Simulation summary

crystal & space group & system & theory & remark & result & observed \\
\hline
monoclinic CaSrI$_{4}$ & P2/m, no. 10 & bromine incorporated on the iodine sublattice (Br$_{I}$) (next to 1 Ca and 2 Sr), 1 of 16 replaced & DFT-LDA & - & ΔE$_{sub}$ -0.47 eV & - \\
tetragonal BeGeAs$_{2}$ & I$\bar{4}$2d, no. 122 & - & WC & doubtful: it includes the strain energy of another functional's geometry & E$_{form}$ -0.16 eV per atom & - \\
(100)-oriented tetragonal AlCu$_{2}$Ni surface & I$\bar{4}$m2, no. 119 & 9.1 Å thick layer & GGA-PBEsol & - & electron work function 4.63 eV & - \\
trigonal Ga$_{2}$InN$_{2}$As & P3m1, no. 156 & neutral vacant gallium site (Va$_{Ga}$) (next to 1 N), 24-atom cell, μ$_{i}$ = μ$_{i}$(pure element) & optB88-vdW & doubtful: it includes the strain energy of another functional's geometry & energy of formation 0.97 eV & - \\
CdHgAsBr & Pmma & - & r²SCAN+D3(BJ) & - & E$_{form}$ -0.50 eV per atom & - \\
2H beta-CuCNS & - & vanadium incorporated on the copper sublattice, 1 of 8 replaced & N12-SX & doubtful & theoretical largest energy gap near the Fermi level 0.739 eV & undoped CuCNS (P63mc): band gap 3.6 eV \\
orthorhombic InTi$_{4}$ & Immm, no. 71 & - & GGA-PBEsol & - & electronic DOS in a window of about ±0.2 eV centered on the Fermi energy 1.210 states/eV per atom; G$_{H}$ 43.68 GPa; Young's modulus (Voigt–Reuss–Hill average) 116.3 GPa; VRH Poisson's ratio 0.331; v$_{L}$ (polycrystal) 5.465 km/s; transverse wave speed c$_{T}$ in a polycrystalline solid 2.744 km/s & - \\
YAl4Sn & F-43m & - & MVS & - & electronic DOS in a window of about ±0.4 eV centered on the Fermi energy 0.504 states/eV per atom & - \\
hexagonal CsNiBr$_{3}$ (cesium nickel bromide) & P6$_{3}$/mmc, no. 194 & - & r²SCAN+rVV10 & - & largest local spin magnetic moment μ$_{spin}$ 1.554 Bohr magnetons & - \\
Sn2MnY6 & P-62m, No. 189 & (10-10) surface plane, 20.9 Å thick film & HSE & - & theoretical energy gap 0.00 eV & - \\
triclinic Al$_{3}$GaLa$_{3}$ & P$\bar{1}$, no. 2 & barium incorporated on the lanthanum sublattice (Ba$_{La}$) (14-fold site), 1 of 12 replaced & GGA-PBEsol & doubtful: the cells may differ in a second way, such as a distortion that only some of them made, so their differences needn't come from the stated change & electronic DOS in a window of about ±0.4 eV centered on the Fermi energy 0.747 states/eV per atom & - \\
tetragonal In$_{5}$CuY & P4/mmm, no. 123 & neutral indium-on-yttrium antisite (In$_{Y}$), 28-atom cell, μ$_{i}$ = μ$_{i}$(pure element) & GGA-PBEsol & doubtful & energy of formation 2.46 eV & - \\
(11$\bar{2}$0)-oriented trigonal Nb$_{2}$Ta$_{2}$CN$_{3}$ surface & P$\bar{3}$m1, no. 164 & 4.6 Å thick layer & HSE12 & - & electron work function 4.04 eV & - \\
tetragonal InScN$_{2}$ & P$\bar{4}$m2, no. 115 & neutral vacant scandium site (Va$_{Sc}$), 32 atoms/cell & HSE & - & theoretical largest energy gap near the Fermi level 0.890 eV; theoretical E$_{gap}$ (HOMO-LUMO) 0.890 eV; total spin magnetic moment of the cell 3 Bohr magnetons; largest local spin magnetic moment μ$_{spin}$ 0.610 Bohr magnetons & - \\
(010)-oriented monoclinic PdBaO$_{3}$ surface & C2/m, no. 12 & 5.6 Å thick layer & r²SCAN+D3(BJ) & - & ionization energy 4.81 eV & - \\
AlAgMo3Nb3 & R3, No. 146 & neutral Nb-on-Ag antisite defect (Nb_Ag), 32-atom supercell & HSE03 & - & electronic DOS in a window of about ±0.4 eV centered on the Fermi energy 0.842 states/eV per atom & - \\
cubic Cr$_{23}$C$_{6}$ & Fm$\bar{3}$m, no. 225 & beryllium incorporated on the chromium sublattice (Be$_{Cr}$) (12-fold site), 1 of 23 replaced & GGA-PBEsol & - & electronic DOS in a window of about ±0.4 eV centered on the Fermi energy 0.828 states/eV per atom & - \\
MnRhCoSi & F-43m & (110) surface, 6.1 Å film & PBEsol+DMFT & - & maximum dynamically screened moment of a d shell in the paramagnetic state 3.884 Bohr magnetons; maximum instantaneous local moment of a d shell 3.986 Bohr magnetons & - \\
monoclinic Al$_{8}$P$_{5}$Bi$_{2}$As & Pm, no. 6 & - & PBEsol+D3(BJ) & doubtful: the gap is so narrow that the bands may be crossed or inverted & theoretical energy gap 0.04 eV & - \\
Ru2CoCuAl2 & P4/mmm & (110) surface, 4.1 Å film & HSE & doubtful: it includes the strain energy of another functional's geometry & E$_{surf}$ 1.71 J m-2 & - \\
tetragonal Ni$_{5}$Sc$_{4}$Ca & P4/mmm, no. 123 & - & MACE-MPA-0 (machine-learned potential) & - & G$_{H}$ 40.67 GPa; Young's modulus (Voigt–Reuss–Hill average) 106.4 GPa; C11 155.2 GPa; C12 58.71 GPa; C13 58.85 GPa; C33 168.8 GPa & - \\
rhombohedral Sb$_{4}$SiSe$_{2}$S$_{6}$ & R3m, no. 160 & - & TPSSh & - & threshold energy for strong absorption (10 per micrometer) 2.213 eV; reflectivity at 589 nm 35.53 %; refractive index n (λ = 589 nm) 3.922; extinction coefficient at 589 nm 0.329; refractive index n (λ = 193 nm) 1.568; extinction coefficient at 193 nm 2.180 & - \\
Zr3Pt2PdZn3 & P-62m & (10-10) surface, 12.4 Å film & HSE & - & theoretical energy gap 0.00 eV & - \\
monoclinic SnMg$_{3}$SrN$_{4}$ & Cm, no. 8 & neutral vacant nitrogen site (Va$_{N}$) (site 4 of 4), 27-atom cell, μ$_{i}$ = μ$_{i}$(pure element) & PBEsol+D3(BJ) & doubtful: it includes the strain energy of another functional's geometry & energy of formation 3.04 eV & - \\